First-principles data

PET-OMat-S (machine-learned potential) run on cubic Cr₂U [Fd3̄m, #227] finished: atomic volume = 15.0 Å³/atom
DFT (PBEsol) run on rhombohedral Li₆Ta₇ [R3̄m, #166] finished: atomic volume = 15.6 Å³/atom
rVV10 run on monoclinic C₁₀H₁₀Cl₄N₂Pt [C2/m, #12], at a pressure of 1 GPa finished: atomic volume = 11.1 Å³/atom; vs lab value: C10H10Cl4N2Pt (C2/m) at ambient pressure: volume = 11.74 Å³/atom (173 K, diffraction)
DFT (r2SCAN) run on orthorhombic LuLaSi₂ [Amm2, #38] finished: atomic volume = 23.1 Å³/atom
DFT (r2SCAN) run on trigonal PdCsO₆Br [P312, #149], +0.75% (112̄0) biaxial strain finished: atomic volume = 16.7 Å³/atom
rVV10 run on monoclinic C₁₀H₄Bi₂S₂ [P2₁/c, #14] finished: atomic volume = 14.4 Å³/atom
rev-vdW-DF2 run on C2HgN2 [I-42d], at 4 GPa finished: atomic volume = 16.8 Å³/atom; vs lab value: C2HgN2 (I-42d) at ambient pressure: volume = 20.90 Å³/atom (diffraction)
AM05 run on tetragonal MgTl₂H₄ [I4/mmm, #139] finished: atomic volume = 15.2 Å³/atom
DFT (r2SCAN) run on Mg3Hg3Se5Te [P3m1] finished: atomic volume = 28.9 Å³/atom
DFT (r2SCAN) run on hexagonal AlRu₇ [P6̄m2, #187] finished: atomic volume = 13.6 Å³/atom
DFT (r2SCAN) run on hexagonal AlNiPdTi [P6̄m2, #187], +2% (101̄0) biaxial strain finished: atomic volume = 14.8 Å³/atom
DFT (PBEsol) run on KNaTa2O6 [Amm2], +3% biaxial strain in the (001) plane finished: atomic volume = 13.0 Å³/atom
DFT (PBEsol) run on Rh5Ni3 [Cmmm] finished: atomic volume = 12.5 Å³/atom
BLYP run on SrAu5Zn [I-4m2] finished: atomic volume = 22.0 Å³/atom
revTPSS run on tetragonal GeTe₃ [P4/mmm, #123] finished: atomic volume = 29.5 Å³/atom
DFT (r2SCAN) run on trigonal Al₃InSb₃As [P3m1, #156], -1% (112̄0) biaxial strain finished: atomic volume = 28.7 Å³/atom
hybrid DFT (HSE06) run on Pb2Mg2SSe3 [P4mm], +1.5% biaxial strain in the (110) plane finished: atomic volume = 25.4 Å³/atom
DFT (PBEsol) run on TiRuPtCu [Pmmm], at 6 GPa finished: atomic volume = 13.2 Å³/atom
DFT (PBEsol) run on rhombohedral Sn₄NiPd₂ [R3̄m, #166], uniaxial strain ε = +4.5% along [11̄00] finished: atomic volume = 20.1 Å³/atom
PET-MAD-S 1.6 (machine-learned potential) run on wurtsalt ZrZnN₂ finished: atomic volume = 12.2 Å³/atom
PET-OMAD-S (machine-learned potential) run on tetragonal Al₄Li₃La₂Mg [P4̄m2, #115] finished: atomic volume = 21.3 Å³/atom
DFT (PBEsol) run on tetragonal V₂Ti₃C₃N₂ [I4/mmm, #139] finished: atomic volume = 9.2 Å³/atom
DFT (PBEsol) run on Hf5TiC4N2 [C2/m] finished: atomic volume = 11.6 Å³/atom
DFT (PBEsol) run on V2GaS4 [I41/amd], -1% uniaxial strain along [110] finished: atomic volume = 17.4 Å³/atom